First-principles data

Cs3RbBr3I (Amm2); PBEsol; V/N: 47 Å³ per atom
Nb$_{3}$Pd$_{2}$ (I4/mmm, #139), +1.5% biaxial strain in the (001) plane; TPSS; calculated bandgap: 0.0 eV
LaBr$_{2}$ (R3m, #160); vdW-DF3-opt1; avg. Fermi velocity v$_{F}$: 1.121 10⁵ m/s
ordered Mg$_{0.25}$Zn$_{0.75}$Te (Amm2, #38); HSE06; calculated smallest valence-to-conduction band gap at the same k-point: 2.356 eV; vs experiment: Mg0.25Zn0.75Te (alloy, F-43m): band gap = 2.4 eV (UV-vis-NIR transmittance)